formula & space group & method & result & lab value \\
\hline
NbAs & P6$_{3}$/mmc & PET-MAD-S 1.6 (machine-learned potential) & elastic constant C44 98.33 GPa; Poisson's ratio (Hill average) 0.307; longitudinal speed of sound in a polycrystal 5.373 km/s; transverse speed of sound in a polycrystal 2.837 km/s; elastic Debye temperature 362.2 K & NbAs (Weyl semimetal phase, I41md): Debye temperature = 450 K (single crystal, calorimetric, thermal relaxation calorimetry) \\
ScAu$_{2}$ & I4/mmm & GGA-PBEsol & density of states within about 0.2 eV of the Fermi level 0.353 states/eV per atom; mean Fermi velocity 5.745 10⁵ m/s; Drude plasma energy (mean over directions) 4.574 eV; Drude plasma energy (in the basal plane) 4.784 eV; Drude plasma energy (along c) 4.121 eV; resistivity times mean free path, ρλ (mean over directions) 15.90 10⁻¹⁶ Ω m² & - \\